First-principles data

| crystal | symmetry | system | method | result | measured |
|---|---|---|---|---|---|
| K2AgIrCl6 | P-3m1 | +1% uniaxial strain along [1-100] | Hartree-Fock | lowest optical phonon at the zone centre (negative if imaginary) -47.55 cm⁻¹ | - |
| In4GaP2Sb3 | R3m | - | B3PW91 | theoretical band gap 0.00 eV | - |
| HfGaAs | P4/nmm | - | r²SCAN | resistivity times mean free path, ρλ (along c) 11.02 10⁻¹⁶ Ω m² | - |
| r-BN | R3m | +3% uniaxial strain along [11-20] | GFN1-xTB (tight binding) | volume 9.4 Å³/atom | unstrained BN (F-43m): volume 5.91 Å³/atom (diffraction) |